{"compound": "SrTiV2O8", "space_group": "C2/c", "system": "no spin", "method": "DFT (r2SCAN)", "computed band-gap energy [eV]": 2.83}
{"compound": "PtRbCs3Te", "space_group": "P21/m, no. 11", "method": "r2SCAN+rVV10", "computed band-gap energy [eV]": 2.11}
{"compound": "InAl3Te6", "space_group": "P32", "method": "r2SCAN+rVV10", "computed band-gap energy [eV]": 1.36}
{"compound": "Ti2NiO6", "space_group": "P42/mnm, no. 136", "method": "r2SCAN+U", "computed band-gap energy [eV]": 0.00}
{"compound": "AlLaBaO4", "space_group": "Pnma, no. 62", "method": "hybrid DFT (HSE06)", "computed band-gap energy [eV]": 4.30}
{"compound": "GaTeI", "space_group": "Pnnm", "method": "hybrid DFT (HSE06)", "computed band-gap energy [eV]": 2.37}
{"compound": "Ga4Ge3O12", "space_group": "Pnma, no. 62", "method": "hybrid DFT (HSE06)", "computed band-gap energy [eV]": 3.99}
{"compound": "Ga3Li3As4O12", "space_group": "I-43d, no. 220", "method": "hybrid DFT (HSE06)", "computed band-gap energy [eV]": 5.47}
{"compound": "MoPb2O5", "space_group": "Cc, no. 9", "experimental value": "MoPb2O5 (C2/m): band gap = 4.25 eV (single crystal, optical absorption edge)", "method": "HSE06+D3", "computed band-gap energy [eV]": 3.11}
{"compound": "Sn7O8", "space_group": "P21/c", "method": "DFT (r2SCAN)", "computed band-gap energy [eV]": 1.06}
{"compound": "Pt10Au3Zn9", "space_group": "C2/m", "method": "DFT (r2SCAN)", "computed band-gap energy [eV]": 0.00}
{"compound": "Al2MgTe4", "space_group": "R-3m, no. 166", "method": "rev-vdW-DF2", "computed band-gap energy [eV]": 0.62}
{"compound": "Be3B2O3N2", "space_group": "R3m, no. 160", "method": "hybrid DFT (HSE06)", "computed band-gap energy [eV]": 6.87}
{"compound": "TaTi3SiB7", "space_group": "Cmcm, no. 63", "method": "DFT (r2SCAN)", "computed band-gap energy [eV]": 0.00}
{"compound": "HfNbO4", "space_group": "I-4m2", "method": "DFT (r2SCAN)", "computed band-gap energy [eV]": 0.35}
{"compound": "ZnBa2Se3", "space_group": "Pnma, no. 62", "method": "hybrid DFT (HSE06)", "computed band-gap energy [eV]": 2.61}
{"compound": "AuCa2O2Cl", "space_group": "R-3m, no. 166", "method": "DFT (r2SCAN)", "computed band-gap energy [eV]": 3.32}
{"compound": "MgWO4·H2O", "space_group": "P21/c", "method": "hybrid DFT (HSE06)", "computed band-gap energy [eV]": 6.39}
{"compound": "Ba2ZnO3", "space_group": "C2/c", "method": "hybrid DFT (HSE06)", "computed band-gap energy [eV]": 4.41}
{"compound": "Tc3GeAs6", "space_group": "R-3m", "method": "hybrid DFT (HSE06)", "computed band-gap energy [eV]": 1.02}
{"compound": "Li11InMo6O24", "space_group": "P1", "method": "hybrid DFT (HSE06)", "computed band-gap energy [eV]": 4.01}
{"compound": "Ti2Sc2LiN5", "space_group": "P-1, no. 2", "method": "hybrid DFT (HSE06)", "computed band-gap energy [eV]": 1.74}
{"compound": "SrPbAlTaO6", "space_group": "F-43m", "method": "hybrid DFT (HSE06)", "computed band-gap energy [eV]": 4.65}
{"compound": "Zn4O7B2", "space_group": "F4132, no. 210", "method": "hybrid DFT (HSE06)", "computed band-gap energy [eV]": 3.64}